DFT results

In2Ag3Sn2 (C2/m); AM05; formation energy 0.03 eV per atom
In6AlAs7 (I-4m2, No. 119); PET-OMAD-S (machine-learned potential) (remark: without LO-TO splitting); highest zone-center phonon frequency 335 cm⁻¹
A15 V3Pt, +3% uniaxial strain along [001]; MEAM (force field); volume 14.1 Å³ per atom [expt.: unstrained V3Pt (Pm-3n): volume = 13.95 Å³/atom (diffraction)]
Y2InGaO6 (P-6m2, No. 187), -1% uniaxial strain along [11-20]; r2SCAN; computed band gap 2.86 eV
CoNi3Cu8 (Pm-3m, No. 221); SevenNet-l3i5 (machine-learned potential) (remark: without LO-TO splitting); highest zone-center phonon frequency 263 cm⁻¹
rutile zinc difluoride (P4_2/mnm, No. 136); PET-OMat-S+D3(BJ) (machine-learned potential); volume 12.0 Å³ per atom [expt.: volume = 11.55 Å³/atom (diffraction)]
alpha-cristobalite-like CO2 (P41212), at 4 GPa; HSE06; computed band gap 8.92 eV
Cs2K2NCl (Pm, No. 6); PBE+D3(BJ) (remark: doubtful: it includes the strain energy of another functional's geometry); formation energy -0.38 eV per atom
HfTiSi2O8 (I-4m2, No. 119), -2.4% biaxial strain in the (001) plane; PET-OMat-S (machine-learned potential); energy relative to the unstrained cell 14.09 meV/atom; mean in-plane stress, positive in tension -9.405 GPa
TaNb3N4 (Pmm2, No. 25); PBE; elastic Debye temperature 729.7 K
Sn2Si3Ge5 (Imm2, No. 44); r2SCAN; volume 23.9 Å³ per atom
zinc-blende CdTe (F-43m), +1% uniaxial strain along [111]; r2SCAN+D3(BJ); computed smallest direct gap 1.200 eV [expt.: unstrained CdTe (F-43m): band gap = 1.5 eV (bulk)]